With PET-OMat-S (machine-learned potential), we obtain for the (112̄0) facet of rhombohedral Si₃C in R3m (4.9 Å film) a surface energy of 1.08 J m⁻².

With GGA-PBE, we obtain for rhombohedral ordered In₀.₅Al₀.₅As₀.₅Sb₀.₅ in R3m a cell parameter a of 4.394 Å, a cell length c of 21.42 Å, a volumetric mass density of 4.707 g/cc, an average nearest-neighbour interatomic distance of 2.585 Å and a mean interatomic distance between aluminum and its 4 nearest neighbouring atoms of 2.639 Å.

With GGA-PBE, we obtain for a Pb dopant on a Pt site (Pb_{Pt}) in Cu3Au-type PtCu₃ (12.5% Pb) a cell parameter a of 3.755 Å, an average of the 12 shortest interatomic distances from the doping site of 2.732 Å and a volume change per atom of 2.062 %.

Calculations on a W dopant on a Zr site (W_{Zr}) (site 2 of 2) in tetragonal ordered Hf₀.₂₅Zr₀.₇₅C in P4/mmm (1 in 12) with GGA-PBEsol yield a N(E) within ~0.4 eV of E_F of 0.194 states/eV per atom.

Calculations on monoclinic TaVO₅ in P2₁/m with PBEsol+U yield a volume of 12.8 Å3/atom. Experimentally, TaVO5 (Pnma) has a volume of 16.19 Å³/atom (diffraction).

Calculations on a free-standing 2D crystal of monoclinic ordered In₀.₇₅Ga₀.₂₅Se in Pm (2 layers) with MACE-MPA-0+D3(BJ) (machine-learned potential) yield an energy of cleavage of 0.28 J m⁻².

Calculations on orthorhombic Ti₂IrCo₂Al in Amm2 with GGA-PBEsol yield a volume of 13.1 Å3/atom.

With GGA-PBEsol, we obtain for a neutral Zr vacancy defect (Vac_{Zr}) in tetragonal ordered Hf₀.₂₅Ti₀.₂₅Zr₀.₅O₂ in I4̄2m (24-atom cell, from the pure elements) (remark: doubtful: it includes the strain energy of another functional's geometry) an E_f of 16.76 eV.

Calculations on a neutral Al vacancy defect (Vac_{Al}) (next to 11 Al and 1 Ni) in triclinic NiAl₇ in P1̄ (32-atom cell) with r²SCAN yield a N(E) within ~0.4 eV of E_F of 0.397 states/eV per atom.

Calculations on a neutral Mo antisite on the W site (Mo_{W}) in trigonal TaWMo₂N₄ in P3m1 (32-atom cell, from the pure elements) with PET-OMAD-S (machine-learned potential) yield an E_f of -0.62 eV.

Calculations on orthorhombic NaH₂N in Fddd with PBE+D3(BJ) yield a computed largest spacing between adjacent energy levels near the Fermi level of 1.841 eV and a computed occupied-unoccupied gap of 1.841 eV.

Calculations on the (010) surface of FeNiB2 in Amm2 (5.8 Å film) with GGA-PBE yield a work function Φ of 4.68 eV.

Calculations on triclinic GeC₃Si₁₆ in P1 with SevenNet-l3i5 (machine-learned potential) yield an incompressibility of 100 GPa.

Calculations on the (001) facet of rock-salt cesium chloride (13.8 Å film) with HSE06@PBE yield a computed band gap of 5.94 eV. As measured, bulk CsCl (CsCl type, Pm-3m) has a band gap of 8.3 eV (mostly low-temperature values).

Calculations on a Pb dopant on a Sb site (Pb_{Sb}) (site 1 of 2) in a sheet of ordered BiSbS₁.₅Te₁.₅ (1 in 4) with PET-OMat-S (machine-learned potential) yield an energy of substitution of -0.20 eV.

With MACE-MPA-0 (machine-learned potential), we obtain for a neutral N vacancy defect (Vac_{N}) (site 16 of 16) in triclinic ordered Si₁.₂₅Ge₁.₇₅N₄ in P1 (28-atom cell, from the pure elements) an E_f of 2.97 eV.

Calculations on monoclinic ordered Pt₃Si₀.₅Ge₁.₅ in C2/m with RPBE yield a N(E) within ~0.4 eV of E_F of 0.366 states/eV per atom.

With r²SCAN, we obtain for the (100) surface of SnSi2 in I-4m2 (4.1 Å film, hydrogen-capped) a nucleus-to-nucleus film thickness excluding hydrogen atoms of 2.326 Å and a smallest separation between two non-hydrogen atoms of 2.337 Å.

Calculations on orthorhombic ordered In₀.₇₅Ga₀.₂₅P in Amm2 with r2SCAN+D3(BJ) yield an incompressibility of 76 GPa.

Calculations on a (001) film of PbS (about 12 Å thick, with Sn for the outermost Pb) with optB86b-vdW yield an E_vac − E_VBM of 4.68 eV.

With GGA-PBE, we obtain for a (111) surface slab of cobalt disilicide (about 12 Å thick, with Cu for the outermost Si) a N(E) within ~0.2 eV of E_F of 0.453 states/eV per atom.

With PBE0@PBE, we obtain for LiSi2N3 in Cmc21 a computed smallest direct gap of 7.792 eV.

Calculations on a (0001) film of Ag (about 12 Å thick, with Au for the outermost Ag) with GGA-PBEsol yield a N(E) within ~0.2 eV of E_F of 0.296 states/eV per atom.

With revPBE, we obtain for the (112̄0) facet of rhombohedral ordered In₀.₂Al₀.₈Sb in R3m (8.9 Å film) an E_vac − E_VBM of 4.59 eV.